compound  space group  functional  shear modulus [GPa]  Young's modulus [GPa]  experiment
Ga2 Mn9 Si1 Ti6  C2221  DFT-r2SCAN  86  194  -
Ba1 I4 Pt1  I4/mcm  DFT-r2SCAN  8  20  -
Cr2 Te3  P-31c  DFT-r2SCAN  29  71  -
Ti5Nb2Mn9Zn2  P1  DFT-r2SCAN  67  157  -
Cu1 Li5 O3  P3m1  DFT-r2SCAN  58  143  -
Fe5 Nb4 Sb4  P-43m  DFT-r2SCAN  78  201  -
Cu1 Fe1 Mg1 O4  Imma  r2SCAN+U  68  181  -
Ga2 O6 Sn1 V1  R3  r2SCAN+U  92  240  -
wolframite-type ZnMoO4  -  DFT-r2SCAN  38  104  -
brookite TiO2  Pbca  DFT-r2SCAN  90  236  TiO2 (rutile, P42/mnm): shear modulus = 108.1 GPa (isotropic polycrystalline average), Young's modulus = 293 GPa
Ag1 Sb1 Te1  P-3m1  r2SCAN+rVV10  18  48  -
B2 O3  I213  r2SCAN+rVV10  1  1  B2 O3 (amorphous): shear modulus = 6.4 GPa (solid-like (unrelaxed) modulus of the glass), Young's modulus = 17 GPa
Co1 Ir3 U2  P63/mmc  DFT-r2SCAN  61  165  -
Al4 In3 Rb1 Se8  P1  r2SCAN+rVV10  14  35  -
Sc2TiO5  Cm  DFT-r2SCAN  57  152  -
Co1 Ni1  R-3m  DFT-r2SCAN  104  269  Co1 Ni1 (fcc, Fm-3m): shear modulus = 69.6 GPa, Young's modulus = 183.4 GPa (tensile test)
Ge2 La3 Ru1  Pnma  DFT-r2SCAN  23  61  -
YMnFeO4  P2/m  DFT-r2SCAN  55  147  -
As1 Ba3 Sb1  Pnma  r2SCAN+rVV10  11  29  -
C1 Co4 Fe4  I4/mmm  DFT-r2SCAN  67  178  -
Fe3 Pt4  R3  DFT-r2SCAN  65  177  -
As2 Hg1 Sn1  I-42d  r2SCAN+rVV10  25  66  -
C1 Cr2 Ge1 Th1  Cmcm  DFT-PBEsol  75  193  -
C1 Mo2  P-31m  DFT-r2SCAN  154  398  C1 Mo2 (Pbcn): shear modulus = 139 GPa (ultrasonic pulse-echo); C1 Mo2 (hexagonal, P63/mmc): Young's modulus = 544 GPa